First-principles data

* rhombohedral KIO3 in R3m: PBE0 calculated bandgap energy 4.66 eV [observed: KIO3 (P1): optical gap = 4.02 eV (single crystal, 298 K, optical absorption edge)]
* NbBr5 in P-1: r2SCAN0 calculated bandgap energy 3.50 eV [observed: NbBr5 (phase not stated): band gap = 2.0 eV]
* claudetite (As2O3), using the r2SCAN-rVV10 relaxed structure: G0W0@r2SCAN calculated bandgap energy 6.01 eV [observed: band gap = 4.0 eV (monoclinic)]
* gamma-Si3N4 in Fd-3m, cubic: r²SCAN calculated bandgap energy 4.02 eV [observed: band gap = 4.8 eV (c (cubic))]
* SrBi2O6 in P-31m, trigonal, with r2SCAN cell and atomic positions: an optimally tuned hybrid with spin-orbit coupling calculated bandgap energy 3.30 eV [observed: optical gap = 2.0 eV (diffuse reflectance)]
* orthorhombic SiP, using the r2SCAN-rVV10 relaxed structure: G0W0@HSE06 calculated bandgap energy 2.24 eV [observed: band gap = 1.71 eV]
* YbFe2O4 in R-3m, rhombohedral: HSE06+D3 (remark: D3 may have made this false) calculated bandgap energy 1.60 eV [observed: YbFe2O4 (R-3m): optical gap = 0.1 eV (approximate, linear extrapolation of absorption coefficient, ~50 nm film on YSZ (111), optical absorption edge extrapolation)]
* 1T-ZrSe2, using the r2SCAN-rVV10 relaxed structure: G0W0@HSE06 calculated bandgap energy 1.38 eV [observed: band gap = 1.1 eV (1T)]